DFT results

cubic ZrTiMoLi (F-43m) | DFT-PBEsol | elastic Debye temperature: 333.4 K
orthorhombic Ga2Al2N3Sb (Amm2) | DFT-PBEsol | volume: 15.5 Å³ per atom
orthorhombic HfTaPdSb3 (I212121) | r2SCAN+SOC (remark: doubtful) | energy of mixing from Ta2PdSb3 and Hf2PdSb3 in the P-4m2 structure: 8.884 meV/atom
rhombohedral GaSnO2 (R-3m) | DFT-HSE06 | density of states within about 0.2 eV of the Fermi level: 0.100 states/eV per atom
CsRb2Au3Bi2 (R-3m) | SCAN | computed band gap: 1.22 eV
orthorhombic CdTe (Pnma) | DFT-PBEsol | mean lattice thermal conductivity at 300 K: 1.096 W/(m K) | mean lattice thermal conductivity at 300 K with a single isotope of each element: 1.101 W/(m K); vs expt.: CdTe (F-43m): thermal conductivity 7.5 W/(m K) (300 K)
TiSiO4 (Cmmm), +3% shear strain between [010] and [001] | BLYP | computed smallest direct gap: 1.079 eV
chalcopyrite CuAlSe2 (I-42d) | DFT-HSE06 | volume: 21.9 Å³ per atom; vs expt.: volume 21.54 Å³/atom (diffraction)
cubic HfAl3 (Pm-3m), at 12 gigapascals | DFT-r2SCAN | lattice constant a: 3.942 Å | density: 7.032 g/cm³ | mean distance to the nearest neighbour: 2.788 Å | mean distance from the Hf site to its 12 nearest neighbours: 2.788 Å; vs expt.: HfAl3 (I4/mmm) at ambient pressure: density 6.31 g/cm³ (X-ray)
rhombohedral Nb2V3Al (R-3m), (11-20) in-plane biaxial strain of +1.2% | DFT-HSE06 | lowest optical phonon at the zone centre (negative if imaginary): 140.6 cm⁻¹
trigonal LiBiCl6 (P312) | DFT (LDA) (remark: without LO-TO splitting) | highest zone-center phonon: 319 cm⁻¹
tetragonal Na2CdSnS4 (I-4), shear strain of +1.12% between the [110] and [001] directions | DFT-r2SCAN | lowest optical phonon at the zone centre (negative if imaginary): 73.09 cm⁻¹ | mean electronic relative permittivity: 4.150 | long-wavelength refractive index (mean over directions): 2.037